UCo (I213): calculated and measured properties

### Volume
| source | value | notes |
|---|---|---|
| MACE-MPA-0 (machine-learned potential) | 15.67 Å³/atom | calculated |
| r2SCAN | 15.32 Å³/atom | calculated |
| PBEsol | 15.04 Å³/atom | calculated |
| PBE | 15.69 Å³/atom | calculated |
| experiment | 16.05 Å³/atom | diffraction |

### Lattice constant a
| source | value | notes |
|---|---|---|
| r2SCAN | 6.26 Å | calculated |
| PBEsol | 6.219 Å | calculated |
| experiment | 6.357 Å | - |
| experiment | 6.356 Å | body-centered cubic, X-ray diffraction |
| experiment | 6.356 Å | CoU type |

### Density
| source | value | notes |
|---|---|---|
| PBE | 15.72 g/cm³ | calculated |
| r2SCAN | 16.09 g/cm³ | calculated |
| PBEsol | 16.4 g/cm³ | calculated |
| experiment | 15.37 g/cm³ | body-centered cubic |